Simulation summary

1. Nb2MoSe2Te4 (P3m1, no. 156), substitutional Cl impurity at the Se site (site 1 of 2), site fraction 1/8: r2SCAN+rVV10 lattice constant a 3.546 Å, c 21.26 Å, mean dopant–neighbour distance over the 3 closest atoms 2.566 Å, relative change in volume per atom 0.105 %
2. orthorhombic AgCNS, substitutional Pb impurity at the Ag site, site fraction 1/8: DFT (r2SCAN) lattice constant a 6.970 Å, b 11.76 Å, c 4.043 Å, mean nearest-neighbor distance dNN of the dopant site 2.394 Å, relative change in volume per atom 2.164 %
3. Rb2AgCrCl6 (P1, no. 1): DFT (r2SCAN) lattice constant a 7.128 Å, b 7.141 Å, c 17.49 Å
4. CdGePAs (I2_12_12_1, no. 24): DFT (PBEsol) lattice constant a 5.776 Å, b 5.860 Å, c 11.11 Å, density 5.137 g cm⁻³, average nearest-neighbor distance 2.424 Å, Cd–neighbour distance averaged over the 4 closest atoms 2.576 Å
5. CaZnSn (P6_3mc, no. 186): DFT (r2SCAN) lattice constant a 4.644 Å, c 7.582 Å, density 5.258 g cm⁻³, average nearest-neighbor distance 2.859 Å, minimum distance between any two atoms 2.769 Å [experimental value: a = 4.621, c = 7.643 Å]
6. Ba4As2S (Fd-3m, no. 227): hybrid DFT (HSE06) lattice constant a 13.50 Å, density 3.946 g cm⁻³, average nearest-neighbor distance 3.175 Å, S–neighbour distance averaged over the 4 closest atoms 3.144 Å
7. Li2B2S5 (Cmcm, no. 63), substitutional Sb impurity at the S site (site 1 of 3), site fraction 1/30: hybrid DFT (HSE06) lattice constant a 15.96 Å, b 6.662 Å, c 6.945 Å, mean dopant–neighbour distance over the 2 closest atoms 2.205 Å, relative change in volume per atom 2.014 %
8. Rb2NaCrCl6 (Fm-3m), Zn substituting for Cr, 1 in 4: DFT (PBEsol) lattice constant a 10.09 Å, mean dopant–neighbour distance over the 6 closest atoms 2.438 Å, relative change in volume per atom 1.095 %
9. skippenite (Bi2Se2Te) (R-3m), Ag substituting for Bi, 1 in 14: r2SCAN+D3(BJ) lattice constant a 4.213 Å, c 29.37 Å, mean dopant–neighbour distance over the 6 closest atoms 2.924 Å, relative change in volume per atom -2.973 %
10. RbIO2F2 (Pca21): hybrid DFT (HSE06) lattice constant a 8.705 Å, b 6.208 Å, c 8.790 Å, density 3.948 g cm⁻³, average nearest-neighbor distance 2.033 Å, minimum distance between any two atoms 1.771 Å [experimental value: a = 8.567 Å (on the paper's own axes)]
11. AuAg2Sn (P4/mmm, no. 123), substitutional Cu impurity at the Ag site, site fraction 1/16: DFT (r2SCAN) lattice constant a 4.146 Å, c 4.353 Å, mean dopant–neighbour distance over the 12 closest atoms 2.929 Å, relative change in volume per atom -0.969 %
12. FeCo6Ge (P-6m2, no. 187): DFT (PBEsol) lattice constant a 4.963 Å, c 4.014 Å
13. Ti3WRu2 (P4/mmm, no. 123): DFT (r2SCAN) lattice constant a 3.081 Å, c 9.415 Å, density 9.839 g cm⁻³, average nearest-neighbor distance 2.674 Å, minimum distance between any two atoms 2.657 Å
14. MoAl5 (P6_322, no. 182), substitutional Ru impurity at the Al site (site 2 of 3), site fraction 1/40: DFT (r2SCAN) lattice constant a 4.860 Å, c 8.844 Å, mean dopant–neighbour distance over the 12 closest atoms 2.733 Å, relative change in volume per atom -0.389 %
15. Y2IrRh (P4/mmm, no. 123): DFT (r2SCAN) lattice constant a 4.828 Å, c 3.420 Å
16. MgCd2S2Se (Imm2, no. 44), substitutional Bi impurity at the Se site, site fraction 1/5: hybrid DFT (HSE06) lattice constant a 4.122 Å, b 4.237 Å, c 17.99 Å, mean dopant–neighbour distance over the 4 closest atoms 2.823 Å, relative change in volume per atom 1.962 %